orthorhombic BaGe (barium monogermanide) (Cmcm, no. 63), axes c < a < b
functional: r2SCAN meta-GGA
unit-cell edge length a: 5.081 Å
b: 12.066 Å
length of lattice vector c: 4.320 Å
lab value: a = 5.057, b = 11.942, c = 4.299 Å (on the paper's own axes)

anatase TiO2 with 1 Ce for Ti in 16 formula units, stress-free, space group C2, the ideal anatase cell's axes a ≤ b
functional: DFT (PBEsol)
remark: not checked against measurements
lattice parameter along the a axis: 3.798 Å
b: 3.798 Å
length of lattice vector c: 9.727 Å
V per formula unit: 35.07 Å³
largest absolute difference between a cell angle and 90°: 0.1 deg

In and Gd co-doped wurtzite AlN (12.5% and 12.5% of cation sites, respectively), stress-free, one quasi-random Al36In6Gd6N48 cell
functional: DFT-LDA
remark: not checked against measurements
cell parameter a: 3.225 Å
unit-cell dimension along the c axis: 5.128 Å

polar Pca2₁ phase of Hf0.5Zr0.5O2 with 9.38 cat.% Co and compensating vacancies on 4.69% of O sites, stress-free, one quasi-random Zr15Hf14Co3O61 cell
functional: DFT (PBEsol)
remark: not checked against measurements
cell parameter a: 5.199 Å
lattice parameter b: 5.033 Å
unit-cell dimension along the c axis: 5.056 Å

polar Pca2₁ phase of HfO2 with 18.8 cat.% Y and compensating vacancies on 4.69% of O sites, stress-free, one quasi-random Hf26Y6O61 cell
functional: DFT (PBEsol)
remark: the polar phase is strongly distorted
cell parameter a: 5.199 Å
lattice parameter b: 5.092 Å
unit-cell dimension along the c axis: 5.116 Å

rutile TiO2 with 2 La_Ti and 1 V_O per 8-f.u. cell, lowest arrangement found, (110) film clamped to the lattice of SnO2, space group P1, the ideal rutile cell's axes a ≤ b
functional: DFT-LDA
remark: not checked against measurements; the rutile cell is probably only metastable; the rutile cell is partly reconstructed; for one orientation of the dopants
lattice parameter along the a axis: 4.751 Å
b: 4.940 Å
length of lattice vector c: 3.222 Å
V per formula unit: 36.51 Å³
largest absolute difference between a cell angle and 90°: 13.8 deg

hexagonal ordered ZrSb0.5P0.5 (P6_3/mmc, no. 194)
functional: r2SCAN meta-GGA
unit-cell edge length a: 3.845 Å
length of lattice vector c: 13.316 Å

wurtzite GaN with Sr on 4.17% of the cation sites and Si on 4.17% of the cation sites, stress-free, one quasi-random Ga44Sr2Si2N48 cell
functional: DFT-LDA
remark: not checked against measurements
cell parameter a: 3.172 Å
unit-cell dimension along the c axis: 5.169 Å